Simulation summary

## Na2Te3 (space group #64)
DFT (PBEsol) results
hole effective mass (harmonic mean over directions): 0.419 m_0

## In2GaAl3P2N4 (space group #1)
DFT (PBE) results
hole effective mass (harmonic mean over directions): 0.672 m_0

## Mg3HfSn2O9 (space group #123)
DFT (PBEsol) results
hole effective mass (harmonic mean over directions): 1.633 m_0

## SiGe5N8 (space group #6), (001) biaxial strain, ε = +1%
vdW-DF2 results
remark: doubtful
hole effective mass (harmonic mean over directions): 1.895 m_0

## SiO2 (space group #180), (10-10) biaxial strain, ε = -1.2%
GLLB-SC results
remark: doubtful: the differences between the cells may be largely numerical noise or rounding
hole effective mass (harmonic mean over directions): 2.738 m_0

## NaMnBi (space group #129), (110) biaxial strain, ε = +0.75%
DFT (LDA) results
hole effective mass (harmonic mean over directions): 0.248 m_0
largest local spin magnetic moment μ_spin: 3.723 μ_B
experiment: unstrained NaMnBi (P4/nmm): ordered moment = 4.5 μB (powder, for Mn, 16 K, neutron diffraction)

## SnGeHf2O6, 2D slab, biaxially strained in plane by +1%
DFT (r2SCAN) results
hole effective mass (harmonic mean over directions): 1.365 m_0
total energy per atom referenced to zero strain: 2.127 meV per atom
average in-plane stress (tensile positive): 1.547 N/m

## AlB3N4 (space group #44)
GFN1-xTB (tight binding) results
remark: doubtful: it relaxed to a cell whose proportions differ from the given one's by over 8%
hole effective mass (harmonic mean over directions): 1.350 m_0

## GaAl3N4 (space group #6), shear strain of +3.6% between the [100] and [010] directions
DFT (PBEsol) results
hole effective mass (harmonic mean over directions): 0.726 m_0
total energy per atom referenced to zero strain: 4.475 meV per atom
stress in shear: 3.727 GPa

## Pb3HfTi2O9 (space group #164)
optB86b-vdW results
hole effective mass (harmonic mean over directions): 0.515 m_0

## Ge2Zr3O10 (space group #166), under an applied pressure of 2 GPa
PW91 results
hole effective mass (harmonic mean over directions): 1.024 m_0

## HgZnS2 (space group #186), under an applied pressure of 4.5 GPa
DFT (PBE) results
hole effective mass (harmonic mean over directions): 0.208 m_0